First-principles data

When Ca2ScTe3F (space group I4mm) (at 3 GPa) is calculated with GGA-PBE, the mean atomic volume is 29.4 A^3/atom.
When Se5Te (space group C2) (+3% biaxial strain in the (010) plane) is calculated with PBE+D3(BJ), the mean atomic volume is 26.5 A^3/atom.
We ran rev-vdW-DF2 on NbMoSe3Te (space group P3m1) and found that its mean atomic volume is 22.3 A^3/atom.
When AsGa<sub>4</sub>NP<sub>2</sub> (space group R3m, rhombohedral) is calculated with GGA-PBE, the mean atomic volume is 19.7 A^3/atom.
We ran GGA-PBEsol on B3 MgTe (remark: doubtful) and found that its mean atomic volume is 33.3 A^3/atom. Experimentally, MgTe (P63mc) has a volume of 33.00 Å³/atom (diffraction).
When ordered W<sub>0.5</sub>Mo<sub>0.5</sub>S<sub>2</sub> (space group P-6m2, hexagonal) ((0001)-plane biaxial strain: -3%) is calculated with PBE+D3(BJ), the mean atomic volume is 16.5 A^3/atom.
When Ge<sub>3</sub>Ni<sub>2</sub>Pt<sub>2</sub>Si (space group Pm, monoclinic) ((001)-plane biaxial strain: +1.5%) is calculated with GGA-PBEsol, the mean atomic volume is 14.5 A^3/atom.
We ran LAK on fcc Cu and found that its mean atomic volume is 12.2 A^3/atom. In experiments on it, the volume is 11.81 Å³/atom (diffraction).
When As<sub>2</sub>SeTe<sub>2</sub> (space group C2/m, monoclinic) is calculated with PBE+D3(BJ), the mean atomic volume is 25.5 A^3/atom.
We ran LDA on AgCu2Sb (space group F-43m) and found that its mean atomic volume is 15.6 A^3/atom.
When GaB2P3 (space group Cmc21) (+1.2% biaxial strain in the (100) plane) is calculated with PBE+D3(BJ), the mean atomic volume is 14.6 A^3/atom.
We ran GGA-PBE on RuFeTe2Se2 (space group P2/m) (remark: doubtful) and found that its mean atomic volume is 20.2 A^3/atom.